| Formula | Symmetry | System | expt. | Theory | Result |
|---|---|---|---|---|---|
| rhombohedral CrSiTe<sub>3</sub> (chromium silicon telluride) | R-3 | Te-site I, 1 of 18 replaced | - | PBE+D3(BJ) | unit-cell parameter a 6.763 Å; unit-cell edge length c 19.85 Å; avg. dopant–NN distance (3 neighbors) 2.750 Å; per-atom volume change ΔV/V<sub>0</sub> 0.129 % |
| HfCdCl6 | R3 | - | - | PBE+D3(BJ) | unit-cell parameter a 6.487 Å; unit-cell edge length c 17.61 Å; crystal density 3.910 g/cm³; mean nearest-neighbor separation 2.488 Å; mean layer spacing 5.868 Å |
| rhombohedral CdSnAs<sub>2</sub> (cadmium tin arsenide) | R-3m | Sn-site Al, 1 of 7 replaced | - | GGA-PBEsol | unit-cell parameter a 3.951 Å; unit-cell edge length c 19.52 Å; avg. dopant–NN distance (6 neighbors) 2.636 Å; per-atom volume change ΔV/V<sub>0</sub> -1.563 % |
| WCuAl4 | Cmme | Ni substituting for Cu, 1 in 6 | - | GGA-PBEsol | unit-cell parameter a 5.264 Å; cell length b 8.756 Å; unit-cell edge length c 8.599 Å; avg. dopant–NN distance (10 neighbors) 2.543 Å; per-atom volume change ΔV/V<sub>0</sub> 0.431 % |
| hcp cobalt | P6<sub>3</sub>/mmc | - | a = 2.507, c = 4.069 Å (293 K) | GGA-PBEsol | unit-cell parameter a 2.454 Å; unit-cell edge length c 3.961 Å |
| rhombohedral Na<sub>4</sub>HgP<sub>2</sub> | R-3m | - | a = 5.008 Å (single crystal, single-crystal X-ray diffraction) | r²SCAN | unit-cell parameter a 4.965 Å; unit-cell edge length c 25.53 Å |
| ScBiSb2Te6 | Pm | - | - | PBE+D3(BJ) | unit-cell parameter a 7.409 Å; cell length b 4.236 Å; unit-cell edge length c 10.33 Å; crystal density 6.671 g/cm³; mean nearest-neighbor separation 2.957 Å; cell angle beta (conventional cell) 104.1 degrees |
| orthorhombic InSb (indium antimonide) | Cmc2<sub>1</sub> | (11-20) biaxial strain, ε<sub>∥</sub> = +3.6% | - | GGA-PBE | unit-cell parameter a 4.594 Å; cell length b 8.365 Å; unit-cell edge length c 7.946 Å |
| SnSi3C4 | P-43m | - | - | GGA-PBE | unit-cell parameter a 4.551 Å |
| Ga4P3As | Amm2 | Ge substituting for Ga (next to 2 As and 2 P), 1 in 16 | - | r²SCAN | unit-cell parameter a 3.935 Å; cell length b 7.788 Å; unit-cell edge length c 10.94 Å; avg. dopant–NN distance (4 neighbors) 2.419 Å; per-atom volume change ΔV/V<sub>0</sub> 0.479 % |
| WSiGe | Cmmm | As substituting for Si, 1 in 12 | - | DFT-LDA | unit-cell parameter a 4.585 Å; cell length b 7.980 Å; unit-cell edge length c 4.582 Å; avg. dopant–NN distance (10 neighbors) 2.685 Å; per-atom volume change ΔV/V<sub>0</sub> 0.654 % |
| Ni3Tl2S2 | R-3m | - | - | GGA-PBEsol | unit-cell parameter a 5.419 Å; unit-cell edge length c 13.70 Å |